At the r2SCAN level, calcite-type zinc carbonate shows a volume of 9 Å³ per atom. As measured, ZnCO3 (R-3c) has a volume of 9.39 Å³/atom (diffraction).
According to r²SCANh, cubic magnesium silicide has a volume of 21 Å³ per atom. As measured, Mg2Si (Fm-3m) has a volume of 21.22 Å³/atom (diffraction).